Computed values

Task: estimate the r2SCAN+D3(BJ) result for orthorhombic Al3As2B3N4 (Amm2, no. 38).
Answer: mean atomic volume 14 Å³/atom

Q: What does MS-PBEl give for tetragonal Se4SnTl2Zn (I-42m, no. 121)?
A: The mean atomic volume is 29 Å³/atom.

Task: estimate the DFT (PBEsol) result for Ru2AgSn4 (R-3m).
Answer: mean atomic volume 21 Å³/atom

Task: estimate the HSEsol result for BiNi2GaO6 (R3).
Answer: mean atomic volume 10 Å³/atom

Q: What does DFT (PBEsol) give for rhombohedral AgAs2Rb5 (R-3m, no. 166)?
A: The mean atomic volume is 35 Å³/atom.

Q: What does rigid-ion Morse (force field) give for tetragonal ordered Ba0.8Ca0.2O (I4/m, no. 87)?
A: The mean atomic volume is 19 Å³/atom.

Q: What does SevenNet-0 (machine-learned potential) give for cubic BaPtSi (P213, no. 198)?
A: The mean atomic volume is 25 Å³/atom.

Task: estimate the DFT (r2SCAN) result for cubic CoF6Rb2 (Fm-3m, no. 225) (-1.2% uniaxial strain along [001]).
Answer: mean atomic volume 17 Å³/atom
Experimentally, unstrained CoF6Rb2 (Fm-3m) has a volume of 16.82 Å³/atom (diffraction).

Task: estimate the r2SCAN+rVV10 result for rhombohedral tellurium (R-3, no. 148) (at 1.5 GPa).
Answer: mean atomic volume 33 Å³/atom
In experiments on Te (P3121) at ambient pressure, the volume is 33.94 Å³/atom (diffraction).

Q: What does hybrid DFT (HSE06) give for Sr2MnZnO2SeS (P3m1)?
A: The mean atomic volume is 21 Å³/atom.

Task: estimate the DFT (r2SCAN) result for orthorhombic barium disilicide (at 8 GPa).
Answer: mean atomic volume 25 Å³/atom
Experimentally, BaSi2 (Pnma) at ambient pressure has a volume of 29.03 Å³/atom (diffraction).

Q: What does DFT (r2SCAN) give for BaMgAg2Al (C2)?
A: The mean atomic volume is 25 Å³/atom.

Task: estimate the MACE-MPA-0 (machine-learned potential) result for orthorhombic Mo3Ti (Immm, no. 71).
Answer: mean atomic volume 16 Å³/atom

Q: What does MACE-MPA-0 (machine-learned potential) give for CoNi2Pd (P4/mmm) (-1% biaxial strain in the (001) plane)?
A: The mean atomic volume is 12 Å³/atom.

Task: estimate the hybrid DFT (HSE06) result for cubic AgSbSr2 (Fm-3m, no. 225).
Answer: mean atomic volume 32 Å³/atom

Task: estimate the DFT (PBEsol) result for Sc2NiAl4Ge2 (I4/mmm).
Answer: mean atomic volume 17 Å³/atom